Calculated properties

ZrTiMo₂Si₂ [Pmn2₁] by r²SCAN → mass density 6.690 g/cm3, ⟨dNN⟩ 2.561 angstrom, a 3.437 angstrom, b-axis length 6.873 angstrom, c lattice constant 8.136 angstrom, average nearest-neighbor distance at the 9-coordinate Ti site 2.829 angstrom
CeIrCoSi₂ [F222] by PBEsol → spin polarization ratio near the Fermi energy 15.33 %, largest atomic spin magnetic moment 0.286 μ_B
BaPb₄S₅ [Immm], fixed BaPb₄Se₅ cell by HSE06 → theoretical smallest direct gap 1.869 eV
NbNi2Rh3Al2 [P3m1] by PET-OMat-S (machine-learned potential) → mean atomic volume 14.2 Å³/atom
Pb₄Zn₄S₇Se [P3m1] by r²SCANh (remark: doubtful: the gap is so narrow that the bands may be crossed or inverted) → theoretical smallest direct gap 1.044 eV
Hg₃Zn₃Se₄Te₂ [P3m1], (0001) in-plane biaxial strain of +2% by PET-MAD-S 1.6 (machine-learned potential) → energy difference ΔE with respect to the unstrained lattice 5.640 meV per atom, mean in-plane stress σ∥ (positive = tensile) 1.595 GPa
Ba₃Ta₂CrO₉ [C2/m] by PBE+U → E_form -3.28 eV atom⁻¹
Mn₄CoPtNi₄ [P4/m], (001) in-plane biaxial strain of +2% by PBEsol (remark: not the ground state) → electronic DOS in a window of about ±0.2 eV centered on the Fermi energy 1.009 states/eV per atom, spin polarization ratio near the Fermi energy 24.87 %, largest atomic spin magnetic moment 3.084 μ_B, energy difference ΔE with respect to the unstrained lattice 5.669 meV per atom, mean in-plane stress σ∥ (positive = tensile) 3.543 GPa
CuNbN2 [R-3m] by PBEsol0 → theoretical band gap 1.87 eV [experiment: optical gap 1.3 eV (optical absorption onset)]
NbZrVS6 [P3m1] by rev-vdW-DF2 → mass density 4.062 g/cm3, ⟨dNN⟩ 2.472 angstrom, a 3.428 angstrom, c lattice constant 17.16 angstrom, average nearest-neighbor distance at the 6-coordinate Nb site 2.492 angstrom
Fe₂CrCSn [P4/mmm], +2% biaxial (001) strain at constant perpendicular cell length by PBEsol+DMFT → largest local d moment surviving at long times in the paramagnet 1.112 μ_B, maximum instantaneous local moment of a d shell 2.156 μ_B, quasiparticle mass enhancement factor m*/mb 2.685
Ga₂AsTe [P6₃/mmc] by MS0 → mean atomic volume 21.4 Å³/atom